First-principles data

Within a learned potential, on a structure that the potential relaxed and DFT didn't, LiYSiSe4 in P21 is found to have a V_MLIP (MLIP-relaxed geometry, not DFT-relaxed) of 24.17 Å³/atom, a formation energy from a machine-learning potential on its own relaxed structure without DFT relaxation of -1.333 eV per atom and a MLIP energy above competing phases (MLIP-relaxed structure, no DFT relaxation) of 26 meV atom⁻¹. Within HSE06, InAlS₃ in R3m, rhombohedral is found to have a calculated band gap of 2.52 eV. Pr₅CuBi₃ in P6₃/mcm, hexagonal was studied in r2SCAN, where its incompressibility equals 58 GPa. Within HSE06, NaSbO₃ (sodium antimonate) in Fddd, orthorhombic is found to have a net spin moment of 0.00 μB per atom. CsUS₃ in Pm3̄m, cubic was studied in r²SCAN+rVV10, where its ΔHf equals -1.67 eV per atom. NaMnO₂ (sodium manganese dioxide) in I4₁/amd, tetragonal was studied in a study of an altermagnet's splitting in HSE06 (with r²SCAN's k-mesh correction) (remark: from a coarse k-mesh), where its mean AM spin splitting at the HSE06 level equals 0.083 eV. BaSn₂P₂ in R3̄m, rhombohedral was studied in PBE, where its V/N equals 28.4 Å³/atom. Within PBE, K₆PdPt₂ in Immm, orthorhombic (no spin) is found to have a V/N of 38.5 Å³/atom. Cr₃V₂O₁₀ in Cm, monoclinic was studied in r²SCAN+U, where its maximum local magnetic moment equals 2.24 Bohr magnetons, its saturation magnetisation μ_0M_s equals 0.64 T and its FM stabilisation energy against the most favourable competing order equals 4 meV per magnetic atom. CsCdBr₃ (cesium cadmium bromide) in P6₃/mmc, hexagonal was studied in r2SCAN, where its ΔHf equals -1.50 eV per atom. In experiments on it, the formation enthalpy is -743 kJ/mol (powder, 298.1 K, solution calorimetry). Within r2SCAN, Sc2Ni6B in P4/mmm is found to have a V/N of 11.8 Å³/atom. half-Heusler VFeSb (no spin) was studied in r²SCAN+rVV10, where its shear modulus μ equals 70 GPa and its modulus of elasticity in tension equals 187 GPa. AgScTi₂Se₆ in P3̄1m, trigonal was studied in r²SCAN+D4, where its V/N equals 22.4 Å³/atom. Within r2SCAN, Na₄CrSeBr₃ in P4/nmm, tetragonal is found to have a crystallographic density Dx of 3.49 g cm⁻³, a decomposition energy ΔEd (compound minus competing phases) of 70 meV atom⁻¹ and an atomization energy per atom of 3.03 eV per atom. Within r²SCAN+rVV10, SOCl₂ (thionyl chloride) in P1̄, triclinic is found to have a V/N of 23.1 Å³/atom. rock-salt vanadium nitride in Fm3̄m, cubic (double counting: fixed, kelvin: 600) was studied in PBEsol+DMFT at 600 K with a fixed double counting, where its magnetic-ion contribution to the states at the poorer edge of the DMFT gap (0 if there is no gap or a wide band sets it) equals 0.0 %. Al2CrV2O11 in P1 was studied in r2SCAN, where its ΔHf equals -2.51 eV per atom. CsFeO2 in C2/c was studied in r²SCAN+rVV10, where its V/N equals 20.0 Å³/atom. Pb₃Be₃(TeO₆)(PO₄)₂ in P321, trigonal was studied in r²SCAN+rVV10, where its crystallographic density Dx equals 6.55 g cm⁻³, its decomposition energy ΔEd (compound minus competing phases) equals 19 meV atom⁻¹ and its atomization energy per atom equals 5.23 eV per atom. Within HSE06, Hf₃Ta₂O₁₁ in Pnna, orthorhombic is found to have a ΔHf of -3.30 eV per atom. Li₂SrEuF₆ in Fm3̄m, cubic was studied in r2SCAN, where its ΔHf equals -3.73 eV per atom. TlBrO₃ in R3m, rhombohedral was studied in r²SCAN+rVV10, where its ΔHf equals -0.26 eV per atom. Experiment gives TlBrO3 (phase not stated) a formation enthalpy of -32.6 kcal/mol (single crystal, 298 K). Ba₂ScOsO₆ in R3̄m, rhombohedral was studied in r2SCAN, where its net spin moment equals 0.00 μB per atom. Within HSE06, RhAsS in P2₁3, cubic is found to have a calculated band gap of 1.96 eV. In the lab, RhAsS (phase not stated) shows a band gap of 1.2 eV.